First-principles data

formula & symmetry & system & functional & remark & result & expt. \\
\hline
CsRbSCl$_6$ & F$\bar{4}$3m, cubic & Se at the S position ($\mathrm{Se_{S}}$), 1 in 4 & PBE+D3(BJ) & doubtful: it includes the strain energy of another functional's geometry & substitution energy -1.01 eV & - \\
intermetallic CuSn$_4$(110) slab & Ccce, orthorhombic & 8.3 Å film & DFT (PBEsol) & - & surface energy 0.53 J/m² & - \\
ordered Hf$_{0.2}$Zr$_{0.8}$ & P$\bar{6}$m2, hexagonal & Y at the Hf position ($\mathrm{Y_{Hf}}$), 16.7% Y & r2SCAN meta-GGA & - & density of states within about 0.4 eV of the Fermi level 0.942 states/eV per atom & - \\
B$_3$NP$_2$ & Imm2, orthorhombic & neutral antisite B on the P sublattice ($\mathrm{B_{P}}$), 30-atom cell & GFN1-xTB (tight binding) & - & calculated gap between filled and empty levels 0.000 eV & - \\
hcp aluminium & P6$_3$/mmc, hexagonal & - & DFT (PBEsol) & - & density of states within about 0.4 eV of the Fermi level 0.413 states/eV per atom & - \\
Ga3Al3As3Bi2Sb & Cm & - & DFT (PBE) & - & lowest optical phonon at the zone centre (negative if imaginary) 48.34 cm⁻¹ & - \\
KMnP (potassium manganese phosphide) & P4/nmm, tetragonal & (100) surface, 9.5 Å film & DFT (PBE) & not the ground state & net magnetic moment 0.75 μB per atom & - \\
Hf$_4$Nb$_2$C$_3$N$_3$ & Pm, monoclinic & - & PET-OMat-S (machine-learned potential) & - & shear modulus (Hill average) 151.1 GPa; Young's modulus (Hill average) 377.5 GPa & - \\
Cd3Zn2S3Se2 & Cm & P substituting for S (next to 1 Cd and 3 Zn), 1 in 9 & DFT (PBEsol) & - & substitution energy 2.18 eV & - \\
intermetallic Li$_2$AuGa(110) slab & F$\bar{4}$3m, cubic & 4.4 Å film & DFT (PBEsol) & - & mean distance to the nearest neighbour 2.575 Å; distance between the film's outermost nuclei 3.003 Å; shortest distance between two atoms 2.515 Å & - \\
bismuth selenide iodide & Pnma, orthorhombic & - & r2SCAN+D3(BJ) & - & lattice constant a 8.813 Å; lattice constant b 4.231 Å; lattice constant c 10.69 Å & a = 8.707, b = 4.22, c = 10.584 Å (on the paper's own axes) \\
KLaRu2O6 & Amm2 & Ta substituting for Ru, 1 in 6 & DFT (PBEsol) & doubtful: the moment doesn't fit the electron count, so bands are partly filled on this k-mesh & net spin moment of the cell 1.667 μB; largest spin moment on one atom 0.890 μB & - \\
Li2TaNbO6 & Amm2 & (010) surface, 13.1 Å film & DFT (PBEsol) & - & mean distance to the nearest neighbour 1.884 Å; distance between the film's outermost nuclei 12.54 Å; shortest distance between two atoms 1.772 Å & - \\
phenacite-type trigermanium tetranitride(0001) slab & - & 7.7 Å film & revPBE+D3(BJ) & - & calculated smallest direct gap 0.845 eV & - \\
intermetallic CoCu(001) slab & Pmmn, orthorhombic & 15.0 Å film & DFT (PBEsol) & - & net magnetic moment 0.78 μB per atom & - \\
ordered Sn$_{0.5}$Si$_{0.5}$O$_2$ & C222$_1$, orthorhombic & - & DFT (PBEsol) & - & mean electron effective mass 0.58 electron masses & - \\